{"formula": "LaSb2O4Br", "sg": "P4/mmm", "xc": "r2SCAN+D3(BJ)", "heat of formation [eV atom⁻¹]": -2.13}
{"formula": "ScIrSi", "sg": "P-62m", "xc": "DFT-LDA", "remark": "doubtful: it includes the strain energy of another functional's geometry", "heat of formation [eV atom⁻¹]": -1.16}
{"formula": "Ca2BiBr", "sg": "R-3m", "xc": "optB88-vdW", "heat of formation [eV atom⁻¹]": -1.50}
{"formula": "Sn2SSeTe2", "sg": "P3m1", "xc": "r2SCAN+rVV10", "remark": "doubtful: it relaxed to a cell whose proportions differ from the given one's by over 8%", "heat of formation [eV atom⁻¹]": -0.27}
{"formula": "Cd2PbS2Te", "sg": "P3m1", "xc": "PET-OMat-S (machine-learned potential)", "heat of formation [eV atom⁻¹]": -0.47}
{"formula": "BaNi2Si", "sg": "R-3m", "xc": "DFT-LDA", "heat of formation [eV atom⁻¹]": -0.50}
{"formula": "LiMg2AlSe4", "sg": "I-4", "xc": "r²SCAN", "heat of formation [eV atom⁻¹]": -1.36}
{"formula": "K2Cd2F4BrCl", "sg": "I4mm", "xc": "GGA-PBEsol", "heat of formation [eV atom⁻¹]": -2.08}
{"formula": "Mo2S3Te", "sg": "Pm", "xc": "r2SCAN+rVV10", "remark": "doubtful: it includes the strain energy of another functional's geometry", "heat of formation [eV atom⁻¹]": -0.84}
{"formula": "Ge2SO3", "sg": "P21", "xc": "r2SCAN+rVV10", "heat of formation [eV atom⁻¹]": -1.40}
{"formula": "La3LuS4", "sg": "Cmmm", "xc": "r2SCAN+SOC", "heat of formation [eV atom⁻¹]": -2.35}
{"formula": "Sc6CoPtCu4", "sg": "C2/m", "xc": "GGA-PBEsol", "heat of formation [eV atom⁻¹]": -0.45}
{"formula": "Sn6SiO8", "sg": "F-43m", "xc": "GGA-PBEsol", "heat of formation [eV atom⁻¹]": -1.61}
{"formula": "Ti4Ni3", "sg": "P6/mmm", "xc": "HSE", "remark": "doubtful: it includes the strain energy of another functional's geometry", "heat of formation [eV atom⁻¹]": -0.25}
{"formula": "AgZnPO4", "sg": "I-4", "xc": "MACE-MPA-0 (machine-learned potential)", "heat of formation [eV atom⁻¹]": -1.77}
{"formula": "ScNbRh4", "sg": "F-43m", "xc": "r²SCAN", "heat of formation [eV atom⁻¹]": -0.44}
{"formula": "FeCo4Al3", "sg": "P4/mmm", "xc": "MACE-MPA-0 (machine-learned potential)", "heat of formation [eV atom⁻¹]": -0.46}
{"formula": "In3As2", "sg": "P-3m1", "xc": "r2SCAN+SOC", "heat of formation [eV atom⁻¹]": -0.08}
{"formula": "β-Ti3Au", "sg": "Pm-3n", "xc": "OFR2", "remark": "doubtful: it includes the strain energy of another functional's geometry", "heat of formation [eV atom⁻¹]": -0.38}
{"formula": "Ni3Zn3Ga", "sg": "R-3m", "xc": "vdW-DF-C09", "heat of formation [eV atom⁻¹]": -0.27}
{"formula": "YVS4", "sg": "I41/amd", "xc": "r²SCAN", "heat of formation [eV atom⁻¹]": -1.44}
{"formula": "GeSi3C3Sn", "sg": "Pm", "xc": "rSCAN", "remark": "doubtful: it includes the strain energy of another functional's geometry", "heat of formation [eV atom⁻¹]": 0.24}
{"formula": "KS", "sg": "P63/mmc", "experimental value": "K2S2 (P-62m): formation enthalpy -432 kJ/mol (powder, 298.15 K, National Bureau of Standards selected value from evaluated thermochemical measurements)", "xc": "AM05", "heat of formation [eV atom⁻¹]": -0.88}
{"formula": "ilmenite-type MnGeO3", "sg": "R-3", "xc": "optB88-vdW", "remark": "doubtful: it includes the strain energy of another functional's geometry", "heat of formation [eV atom⁻¹]": -1.74}
{"formula": "PdNb2Se6", "sg": "C2/m", "xc": "rVV10", "heat of formation [eV atom⁻¹]": -0.65}
{"formula": "B2 TiRu", "sg": "Pm-3m", "experimental value": "formation enthalpy -154 kJ/mol (by calorimetry)", "xc": "HSE", "remark": "doubtful: it includes the strain energy of another functional's geometry", "heat of formation [eV atom⁻¹]": -1.02}
{"formula": "Zr2SSeTe2", "sg": "P3m1", "xc": "r²SCAN", "remark": "doubtful: it includes the strain energy of another functional's geometry", "heat of formation [eV atom⁻¹]": -1.19}
{"formula": "AgPt7Ge2", "sg": "Cm", "xc": "HSE", "heat of formation [eV atom⁻¹]": -0.30}
{"formula": "Ga4AlN5", "sg": "I-4m2", "xc": "r²SCAN", "heat of formation [eV atom⁻¹]": -0.84}
{"formula": "Cu2Pb3GeAs6", "sg": "P1", "xc": "HSE", "heat of formation [eV atom⁻¹]": 0.04}
{"formula": "Tl2CdZnF6", "sg": "P4/mmm", "xc": "HSE", "heat of formation [eV atom⁻¹]": -2.17}
{"formula": "HfTi2Zn3", "sg": "P4/mmm", "xc": "r²SCAN", "heat of formation [eV atom⁻¹]": -0.23}